Pnma Ca2Ge(100) on P42/mnm SnO2(101), fit 2 | r²SCAN+rVV10 with HSE06 band edges | valence band offset ΔE<sub>v</sub> (positive if lower in SnO<sub>2</sub>): 4.21 eV | conduction band offset ΔE<sub>c</sub> (positive if lower in SnO<sub>2</sub>): 2.05 eV
Ca contact to InGaP<sub>2</sub>(110) | r²SCAN with HSE06 band edges (remark: this method failed a lab check: a barrier's change between two contacts on one III–V crystal; this method failed a lab check: a barrier's change between two nitrides or other such compounds on Si or Ge) | barrier height Φ<sub>Bn</sub>: 0.785 eV | barrier height Φ<sub>Bp</sub>: 0.948 eV
orthorhombic Ca<sub>2</sub>SnO<sub>4</sub>(101)/cubic SrTiO<sub>3</sub>(110) junction | r²SCAN+rVV10 | work of separation (WoS): 1.26 J/m2 | shortest film–substrate distance: 2.02 Å | interface dipole potential step ΔV: -1.37 eV
HfTaC2 in R-3m | DFT (r2SCAN) | G-modulus: 220 GPa | modulus of elasticity: 529 GPa [expt.: HfTaC2 (alloy, Fm-3m): Young's modulus 559.3 GPa]
trigonal SnS<sub>2</sub>(0001) grown on InSe(0001) (P6<sub>3</sub>/mmc) | r²SCAN+rVV10 with HSE06 band edges | valence band offset ΔE<sub>v</sub> (positive if lower in InSe): -1.45 eV | conduction band offset ΔE<sub>c</sub> (positive if lower in InSe): -0.292 eV
HfTi/a-Al<sub>2</sub>O<sub>3</sub> interface | r²SCAN with HSE06 band edges (remark: a learned potential made the glass; doubtful) | barrier height Φ<sub>Bp</sub>: 4.58 eV
R-3c LaCuO3(11-20) on Fm-3m Cu(110), fit 4 | r²SCAN+rVV10 | work of separation (WoS): 2.45 J/m2 | shortest film–substrate distance: 1.88 Å | contact potential difference (CPD): 1.62 eV
monolayer HfSe2 on TaC(100) | r²SCAN+rVV10 with HSE06 band edges (remark: this method failed a lab check: a barrier's change between two contacts, against spectra) | barrier height Φ<sub>Bn</sub>: 0.193 eV | barrier height Φ<sub>Bp</sub>: 0.943 eV
monolayer phosphorene on Cd(10-10) | r²SCAN+rVV10 | VL shift on addition of the two-dimensional layer: 0.285 eV
La2AuZnGe2 in Pmm2 | DFT (r2SCAN) | D<sub>calc</sub>: 7.99 g/cc | energy relative to the most stable decomposition products: 25 meV/atom | energy of cohesion: 4.28 eV per atom | electronic DOS g(E<sub>F</sub>): 0.53 per eV per atom
fcc Pd(111)/tetragonal AlInAs<sub>2</sub>(100) [zincblende (110)] junction, lattice match 4 | r²SCAN+rVV10 (remark: this method failed a lab check: work of separation) | work of separation (WoS): 2.50 J/m2
P42/nmc ZrO2(001) on Pmc21 ScAlN2(010) [wurtzite (10-10)] | r²SCAN+rVV10 | work of separation (WoS): 2.07 J/m2 | shortest film–substrate distance: 2.05 Å | interface dipole potential step ΔV: 2.00 eV
orthorhombic RuB<sub>2</sub>(100)/trigonal CaZn<sub>2</sub>P<sub>2</sub>(0001) junction | r²SCAN+rVV10 (remark: this method failed a lab check: work of separation) | work of separation (WoS): 1.72 J/m2
BaSO<sub>4</sub>(100)/Ag(001) interface | r²SCAN+rVV10 (remark: this method failed a lab check: a work of adhesion's change between two substrates) | interfacial cleavage energy: 0.410 J/m2 | adhesion work (no more than twice the surface energy of the metal): 0.407 J/m2 | contact angle: 133 degrees
P4/nmm BaHBr(101) on F-43m GaAs(110) | r²SCAN+rVV10 | work of separation (WoS): 0.421 J/m2 | shortest film–substrate distance: 2.52 Å | interface dipole potential step ΔV: -0.476 eV
Ga(010) on YVO4(100) (zircon structure) | r²SCAN+rVV10 | interface distance d<sub>int</sub>: 1.73 Å